crystal & space group & system & lab value & theory & remark & result \\
\hline
tetragonal BiY$_2$O$_2$ & I4/mmm & - & - & TM & - & near-Fermi-level density of states (DOS, window half-width ≈ 0.4 eV) 0.121 states/eV per atom \\
orthorhombic GaInO$_3$ & Cmc2$_1$ & - & - & r2SCAN+D3(BJ) & - & E$_f$ -1.9 eV per atom \\
tetragonal Ga$_3$Ru$_2$ & I4/mmm & - & - & PBEsol+DMFT & - & maximum dynamically screened moment of a d shell in the paramagnetic state 0.045 Bohr magnetons; instantaneous d-shell moment (maximum over sites) 1.438 Bohr magnetons; m*/m$_{band}$ 1.098 \\
rhombohedral ordered Hg$_{0.75}$Zn$_{0.25}$S & R3m & - & - & DFT-HSE06 & - & E$_f$ -0.4 eV per atom \\
rhombohedral ordered Cd$_{0.25}$Zn$_{0.75}$S & R3m & - & - & DFT-r2SCAN & without LO-TO splitting & highest phonon wavenumber at q = 0 (without LO–TO splitting) 344 cm^-1 \\
CdSc2S4 & P-42m & - & - & DFT-PBEsol & - & average electron effective mass 0.37 m_0 \\
trigonal CaBa$_2$Se$_3$ & P$\bar{3}$m1 & - & - & DFT-r2SCAN & - & atomic volume 33 A^3/atom \\
hexagonal ZnSe (zinc(II) selenide) & P6$_3$/mmc & - & ZnSe (F-43m): volume = 22.55 Å³/atom (diffraction) & DFT-PBEsol & - & atomic volume 18 A^3/atom \\
tetragonal Cd$_2$Rb$_3$Cl$_7$ & I4/mmm & - & - & r2SCAN+rVV10 & - & E$_f$ -1.9 eV per atom \\
In3Se2S2 & C2/m & - & - & PET-OMat-S (machine-learned potential) & without LO-TO splitting & highest phonon wavenumber at q = 0 (without LO–TO splitting) 212 cm^-1 \\
Hf2RhNi & P4/mmm & - & - & DFT-PBEsol & - & atomic volume 16 A^3/atom \\
CsRbCa2P2 & P4mm & - & - & DFT-PBEsol & - & n$_∞$ (orientational average) 2.418 \\
triclinic OsSi$_4$P$_4$ & P1 & - & - & DFT-r2SCAN & - & static dielectric constant κ 16 \\
tetragonal Bi$_2$Ti$_2$ZrSc & I4mm & - & - & MACE-MPA-0 (machine-learned potential) & without LO-TO splitting & highest phonon wavenumber at q = 0 (without LO–TO splitting) 223 cm^-1 \\
trigonal Pt$_2$Ni$_3$Co & P3m1 & - & - & DFT-r2SCAN & - & near-Fermi-level density of states (DOS, window half-width ≈ 0.2 eV) 0.939 states/eV per atom; spin polarization near the Fermi level -64.54 %; maximum site-projected spin moment 2.046 Bohr magnetons \\
rhombohedral ordered Cd$_{0.25}$Hg$_{0.75}$S & R3m & pressure: 0.5 GPa & - & DFT-r2SCAN & - & unit-cell edge length a 4.174 angstrom; unit-cell edge length c 40.82 angstrom; mass density 6.814 g/cc; average nearest-neighbor distance 2.552 angstrom \\
orthorhombic GeO$_2$ (germania) & Pna2$_1$ & - & - & DFT-r2SCAN & doubtful: two programs disagree under PBEsol & average nearest-neighbor distance 1.742 angstrom; min. O–1NN distance 1.741 angstrom; longest O–neighbour distance in the first coordination sphere 1.748 angstrom \\
tetragonal Lu$_2$Ba$_2$O$_5$ & P4/mmm & pressure: 8 GPa & - & r2SCAN+SOC & - & computed E$_{gap}$ 2.0 eV \\
cubic ZnCuYLa & F$\bar{4}$3m & - & - & mBEEF & - & near-Fermi-level density of states (DOS, window half-width ≈ 0.2 eV) 0.706 states/eV per atom; mean Fermi speed 4.297 10⁵ m/s \\
tetragonal LiKO & P4/nmm & - & - & revPBE0 & - & computed min. direct gap 5.435 eV \\
rhombohedral MgGeO$_3$ (magnesium metagermanate) & R32 & - & MgGeO3 (C2/c): volume = 10.88 Å³/atom (293 K, diffraction) & PET-OMAD-S (machine-learned potential) & - & atomic volume 10 A^3/atom \\
CsRb3Se2 & P-4m2 & - & - & DFT-r2SCAN & - & E$_f$ -1.3 eV per atom \\
CdHg4SeTe4 & R3m & - & - & DFT-PBEsol & - & C$_{44}$ 12.19 GPa; Voigt-Reuss-Hill Poisson ratio ν$_{VRH}$ 0.355; longitudinal wave velocity of the polycrystalline aggregate 2.863 km/s; v$_t$ (polycrystal) 1.357 km/s; θ$_D$ from the mean sound velocity 141.4 K \\
tetragonal InZnY$_2$ & P4/mmm & - & - & vdW-DF-cx & - & θ$_D$ from the mean sound velocity 273.4 K \\